Computed values

## Janus PtSSe, sheet, number of layers: 2
r2SCAN meta-GGA results
calculated smallest direct gap: 1.037 eV

## CsCl-type CoTi, (110) slab, film 6.3 angstroms in thickness
SevenNet-0 (machine-learned potential) results
surface energy: 1.5 J/m2

## RhCo (Pmmn), (100) surface, 7.8 Å film
DFT-LDA results
work function: 4.9 eV

## CO2 (P3121), (0001) surface, 6.1 Å film
GGA-PBE results
electron affinity: 4.2 eV

## L10 MnGa (#123), (101) slab, film 8.7 angstroms in thickness
PBE+rVV10L results
work function: 4.6 eV

## ZrWO5 (zirconium tungsten oxide) (#9)
CHGNet 0.3.0+D3(BJ) (machine-learned potential) results
bulk modulus: 84 GPa

## Al2B3As2P3 (Cm)
PET-MAD-S 1.6+D3(BJ) (machine-learned potential) results
formation energy: -0.3 eV/atom

## rhombohedral In2O3, (0001) slab, film 4.9 angstroms in thickness
GGA-PBE results
surface energy: 1.1 J/m2

## CaRh2O4 (calcium rhodium oxide) (#227)
SevenNet-0 (machine-learned potential) results
elastic constant C11: 148.4 GPa
elastic constant C12: 155.0 GPa
elastic constant C44: 45.01 GPa
highest zone-centre vibration of the computed cell: 586.8 cm⁻¹

## FeSi2 (iron silicide) (#123)
GGA-PBEsol results
density of states within about 0.4 eV of the Fermi level: 0.369 states/eV per atom

## SnPtS2Se2 (#10)
PET-OMAD-S+D3(BJ) (machine-learned potential) results
volume: 20 Å³/atom

## ZrTiO4 (Pc)
WC results
calculated widest gap near the Fermi level: 2.855 eV
calculated gap between filled and empty levels: 2.855 eV
measured: ZrTiO4 (alloy, Pbcn): band gap 3.65 eV (diffuse reflectance at room temperature)